First-principles data

| compound | symmetry | system | measured | method | remark | result |
|---|---|---|---|---|---|---|
| DySBr | Pmmn | - | - | r2SCAN+rVV10 with independent particles and HSE06's gap, at 589 nm | 4f levels left out | birefringence at 589 nm (if below the direct band gap) 0.153; refractive index at 589 nm (for photon energies below the direct gap) 2.21 |
| BaSrScTaO6 | I-4 | - | - | r2SCAN meta-GGA | - | computed VBM–CBM gap 3.81 eV |
| BeGeN2 | Pmc21 | - | - | r2SCAN meta-GGA | - | formation energy from the elements -0.77 eV/atom |
| ZrSn2O6 | Pnnm | - | - | DD-r2SCANH with spin-orbit coupling | - | computed VBM–CBM gap 4.66 eV |
| MgSnN2 | Pna21 | - | - | HSE06 hybrid DFT | - | net spin moment 0.00 μB per atom |
| Cs2TiMo3O12 | P1 | - | - | r2SCAN meta-GGA | - | formation energy from the elements -2.38 eV/atom |
| (1 0 0)-oriented Rb6MnInO6 surface | P21 | - | - | r2SCAN meta-GGA | - | surface energy per unit area 0.41 J/m² |
| Li5Nb5Rh5Tl2In3 | R3m | - | - | r2SCAN+rVV10 | - | net spin moment 0.00 μB per atom |
| CsNa8Br | R3m | - | - | r2SCAN meta-GGA | - | 300 K resistivity of 8-nm-wide square nanowires calculated with the r²SCAN functional 20.5 μΩ·cm |
| BaLaThCu3Sb4 | I212121 | - | - | HSE06 hybrid DFT | - | computed minimum direct band gap 0.41 eV |
| SnSe2 | Fd-3m | - | SnSe2 (P-3m1): smallest direct gap 1.62 eV (optical measurement) | HSE06 hybrid DFT | - | computed minimum direct band gap 1.23 eV |
| InAs | P42/mnm | - | InAs (F-43m): formation enthalpy -58.6 kJ/mol (298 K) | r2SCAN+rVV10 | - | formation energy from the elements -0.28 eV/atom |
| Cu3Al | C2/m | (221) surface | - | r2SCAN meta-GGA | - | surface energy per unit area 1.58 J/m² |
| (1 1 0)-oriented Zn4As2Br3 surface | Pa-3 | - | - | r2SCAN meta-GGA | may be polar | surface energy per unit area 0.48 J/m² |
| delafossite CuInO2 | - | - | - | AMSET without the carriers' screening of phonons (r2SCAN's bands fitted to HSE06's, with spin-orbit coupling) | - | ratio of POP to total scattering rate for electrons in the pristine crystal at T = 900 K 95 %; ratio of the maximum n-type power factor along the best axis to the worst-axis power factor at the same carrier concentration (AMSET, 900 K) 1.3; n-type PF_max at 900 K (AMSET, best axis) 5.5 μW/(cm K²); σ (AMSET, ne = 10¹⁹ cm⁻³, T = 900 K) 22 S/cm; AMSET carrier mobility at an n-type doping level of 10¹⁹ cm⁻³ and T = 900 K 14 cm2/V·s |
| ThIrSb | F-43m | - | - | r2SCAN meta-GGA | - | G-modulus 43 GPa; Young's modulus E 116 GPa |
| Sc3BiSb2 | Cmcm | - | - | r2SCAN meta-GGA | - | bulk modulus 68 GPa |
| CaBi3Ge3As5O24 | P3 | - | - | r2SCAN meta-GGA | - | bulk modulus 149 GPa |
| LaScO3 | I4/mcm | - | - | r2SCAN meta-GGA | - | formation energy from the elements -3.78 eV/atom |
| MgZn4Be3Te8 | P-4 | - | - | r2SCAN meta-GGA | - | G-modulus 27 GPa; Young's modulus E 70 GPa |
| K2Mn2VO4(AsO4) | R3 | - | - | HSE06 hybrid DFT | - | maximum phonon frequency ω_max at Γ (HSE06, no NAC) 946 1/cm; IR intensity of the strongest mode (HSE06) 3559 km/mol per formula unit; summed intensity of all IR-active modes per unit volume with the HSE06 hybrid functional 36.01 km/mol per Å³; fraction of the total IR intensity in the strongest line (HSE06) 44 %; position of the strongest IR peak (HSE06) 737 1/cm |
| rutile SnO2 | P42/mnm | (310) surface | - | r2SCAN meta-GGA | - | surface energy per unit area 1.64 J/m² |
| FeAuO2 | R-3m | temperature: 300, grain: 50 | - | Boltzmann equation in PET-OMat, on a structure that the potential relaxed and DFT didn't | - | wave-like tunneling fraction of κL at room temperature from the Boltzmann transport equation with a machine learning potential 0.51 %; fractional four-phonon scattering rate Γ4/Γ_tot of heat-carrying phonons at room temperature from the Boltzmann transport equation (BTE) using an ML interatomic potential 15.6 %; phonon mean free path at 50% cumulative lattice thermal conductivity at room temperature (BTE, machine-learning potential) 96.6 nm; lattice thermal conductivity κa at room temperature (Boltzmann transport, ML potential) 16.62 W/(m·K); lattice thermal conductivity along the b axis at room temperature from the Boltzmann transport equation with a machine-learning potential 16.62 W/(m·K); κL along c at room temperature (MLIP-BTE) 35.18 W/(m·K) |
| MgZnAl2Sb2Te2 | Pmn21 | - | - | G0W0 with the Wannier-Mott model (from r2SCAN) | with the binding by the Wannier-Mott model | computed optical band gap (G0W0-BSE) 2.34 eV; lowest zero-momentum exciton energy EX (G0W0/BSE) 2.34 eV |
| CsRbHfWB2O9 | C2 | - | - | r2SCAN meta-GGA | - | static relative permittivity 8.1 |
| ordered Sn0.5Ge0.5O2 | Cmmm | - | - | an optimally tuned hybrid (PBE-based) | - | tuned short-range Fock exchange fraction α 25.4 %; position variance ⟨r²⟩ − ⟨r⟩² of the tuning Wannier function 0.82 Å² |
| MnTi2O6 | P42/mnm | element: Mn | - | PBEsol+U+V (U and V by linear response) | - | largest magnetic moment on any atom calculated with PBEsol+U+V 2.77 μB |
| Co2Ni2Pt | I4/mmm | - | - | r2SCAN meta-GGA | - | G-modulus 103 GPa; Young's modulus E 269 GPa |
| CaFeF5 | P21/c | - | volume 14.11 Å³/atom (diffraction) | r2SCAN+U | - | atomic volume 14.2 A^3/atom |
| AlSi2C4P | I-42m | - | - | r2SCAN meta-GGA | - | bulk modulus 220 GPa |
| BaIn2O4 | Pna21 | - | BaIn2O4 (monoclinic, P21/c): band gap 2.8 eV (powder, diffuse reflectance) | r2SCANh | - | computed VBM–CBM gap 2.99 eV |
| ordered W0.5Mo0.5O2 | P-1 | - | - | HSE06 hybrid DFT | - | atomic volume 11.2 A^3/atom |